Calculated properties

With PET-OMat-S (machine-learned potential), we obtain for NbW₂Ge₂Si₄ (Fmm2) (-2.25% uniaxial deformation along [010]) a mean atomic volume of 14 Å^3/atom.

With r2SCAN, we obtain for Li2Ba7Sn2P12O40 (P-1) a ΔHf of -2.7 eV atom⁻¹.

With r2SCAN, we obtain for LiCuIn₂Se₄ (I4̄2m) a computed bandgap of 0.6 eV. When LiCuIn2Se4 (alloy, I-42d) is measured, the band gap is 1.5 eV.

With SCAN+rVV10, we obtain for PuGe₃ (Pm3̄m) (remark: not the ground state) a mean Fermi velocity ⟨vF⟩ of 2.211 10⁵ m/s, a spin polarization around the Fermi energy of 65.27 % and a largest local magnetic moment (spin contribution) of 5.061 μB.

With r2SCAN, we obtain for CeCu₂BiO₂Se₂ (P4mm) a total magnetic moment per atom of 0.1 μ_B/atom.

With WC, we obtain for TiVIr6 (P-6m2) a DOS within ~0.2 eV of EF of 0.614 states/eV per atom.

Calculations on Ge₃Sc₂Se₃Te₃ (R3m) with rev-vdW-DF2 yield a mean atomic volume of 26 Å^3/atom.

Calculations on YTi₂As₃ (I4/mmm) with r2SCAN yield a ΔHf of -1.1 eV atom⁻¹.

Calculations on Ge2SSe3 (Cm) with r²SCAN+D3(BJ) yield an electron effective mass of 0.53 m0.

Calculations on Cu2HgGeS4 (Pmn21) (at 12 GPa) with r²SCAN-L yield a computed minimum direct band gap of 0.677 eV. Experiment gives Cu2HgGeS4 (high-temperature orthorhombic, Pmn21) at ambient pressure a band gap of 1.6 eV.

With PBE, we obtain for Fe₂Tl₂As (Fmm2) a largest local magnetic moment (spin contribution) of 2.650 μB.

With AM05, we obtain for Ru3Pd3Al5Ge (Cmm2) a DOS within ~0.4 eV of EF of 0.260 states/eV per atom.